Calculated properties

With rVV10, we obtain for Y₄O₄I₃Br (Cm) (remark: doubtful) a directionally averaged hole effective mass (harmonic mean) of 0.944 m0.
With LDA, we obtain for Ni₂AuZn (Cmmm) an average volume per atom of 12.4 Å3/atom.
With MEAM (force field), we obtain for Co4FeNi3 (Im-3m) a min. optical phonon freq. at Γ (imag. as negative) of -105.1 cm⁻¹.
Calculations on HfZr2TiO8 (Pm) (+3% biaxial strain in the (001) plane) with PBEsol yield a strain energy E_s of 10.54 meV/atom and a mean biaxial stress (tension positive) of 2.865 GPa.
With BEEF-vdW, we obtain for LuInV₂O₈ (I4̄) an average volume per atom of 11.7 Å3/atom.
Calculations on CoNiO₃ (R3̄) with PBEsol yield a formation energy per atom of -1.00 eV atom⁻¹.
With PBEsol, we obtain for MgRuIrGa (F4̄3m) (same cell size and shape as MgRuIrSn) a resistivity ρ at 300 K of 23.0 micro-ohm cm.
With r2SCAN, we obtain for Y₄VP₂Se (P2/m) a formation energy per atom of -1.20 eV atom⁻¹.
With PBEsol, we obtain for In₂Ga₄P₃As₃ (P3m1) a formation energy per atom of -0.27 eV atom⁻¹.
Calculations on CaBi₂ZrO₆ (R3) (at 4.5 GPa) with r2SCAN0 yield a calculated smallest direct gap of 5.378 eV.
With LDA, we obtain for Mg₂Be₄S₃Se₃ (P3m1) a directionally averaged hole effective mass (harmonic mean) of 0.512 m0.
With HSE06, we obtain for TiSiC₂ (P4̄m2) a calculated smallest direct gap of 1.057 eV.
With HSE06+D3(BJ), we obtain for ZrSnS₃Se (P3m1) an average volume per atom of 22.3 Å3/atom.
With PET-MAD-S 1.6 (machine-learned potential), we obtain for Ag₂LaPtGa (I4mm) a stiffness matrix element C44 of 34.82 GPa, a ν_VRH of 0.361, a longitudinal sound speed in the polycrystalline material of 3.645 km/s, an isotropic aggregate V_S of 1.700 km/s and a Debye temperature derived from elastic moduli of 207.8 K.
Calculations on AgZrPd₂ (P4/mmm) with PBEsol yield a formation energy per atom of -0.53 eV atom⁻¹.
With PBEsol, we obtain for Sr₂Fe₂OSe₂F₂ (I4/mmm) (at 8 GPa) a maximum site-projected spin moment of 2.319 μB.
With PBEsol, we obtain for AgCuO2 (C2/m) an average volume per atom of 11.9 Å3/atom. Experiment gives AgCuO2 (R-3m) a volume of 12.39 Å³/atom (diffraction).
With revTPSS, we obtain for CaPd₂AsP₃ (Imm2) (remark: doubtful: it includes the strain energy of another functional's geometry) a formation energy per atom of -0.44 eV atom⁻¹.
With HSE06, we obtain for BaSr₂CdTe₄ (P2/m) a calculated smallest direct gap of 1.367 eV.
Calculations on AgCuTlInSe₄ (I4̄) with PBEsol yield an average volume per atom of 26.2 Å3/atom.
Calculations on hcp Cd (P63/mmc) (at 3 GPa) with SOGGA yield a density of states within about 0.2 eV of the Fermi energy of 0.221 states/eV per atom, an avg. Fermi velocity v_F of 13.82 10⁵ m/s, a Drude ħω_p (rms average over x, y and z) of 8.241 eV, an in-plane Drude plasma frequency of 7.737 eV, a Drude plasma energy ħω_p along the c axis of 9.164 eV and a bulk resistivity × MFP, directional mean of 11.50 10⁻¹⁶ Ω m².
With r2SCAN, we obtain for silver aluminium diselenide (P4̄m2) an a of 3.940 Å, a lattice constant c of 6.336 Å, a density of 4.944 g/cm3, a nearest-neighbor distance averaged over all atoms of 2.473 Å and a mean interatomic distance between aluminum and its 4 nearest neighbouring atoms of 2.414 Å. Experiment gives AgAlSe2 (chalcopyrite, I-42d) a density of 5.07 g/cm³ (X-ray).
Calculations on Mg₂HgZnS₄ (R3m) with r2SCAN yield a density of 4.053 g/cm3, a nearest-neighbor distance averaged over all atoms of 2.422 Å, an a of 3.999 Å, a lattice constant c of 39.30 Å and a mean distance d_avg of the 4 nearest atoms from the S site of 2.454 Å.
Calculations on lanthanum scandium oxide (P2₁/m) with PBEsol yield an average volume per atom of 15.6 Å3/atom. Experimentally, LaScO3 (Pnma) has a volume of 13.31 Å³/atom (diffraction).
Calculations on HfTiN2S (I4mm) (-1% biaxial strain in the (001) plane) with AM05 yield an average volume per atom of 17.9 Å3/atom.
Calculations on H (Pa-3) (at 1 GPa) with PET-OMAD-S+D3(BJ) (machine-learned potential) yield an average volume per atom of 7.7 Å3/atom.
With PBEsol, we obtain for Ti₂Ag (I4/mmm) ([001] axis strained uniaxially by -0.5%) a min. optical phonon freq. at Γ (imag. as negative) of 132.8 cm⁻¹.
With r2SCAN, we obtain for Cr8Al3C (P422) (remark: without LO-TO splitting) a highest optical phonon frequency at Γ of 658 cm⁻¹.
With r2SCAN, we obtain for IrC2 (Immm) a formation energy per atom of 0.96 eV atom⁻¹.
With M06-2X, we obtain for Al2AsSb (P3m1) (at 2 GPa) a calculated smallest direct gap of 3.095 eV.
With r2SCAN, we obtain for PbGe13 (I-4m2) a density of 5.687 g/cm3, a nearest-neighbor distance averaged over all atoms of 2.485 Å, an a of 4.072 Å, a lattice constant c of 40.55 Å and a mean distance d_avg of the 4 nearest atoms from the Pb site of 2.662 Å.
Calculations on Y₂RuNiZn (Imm2) with PBEsol+SOC yield a calculated energy band gap of 0.00 eV.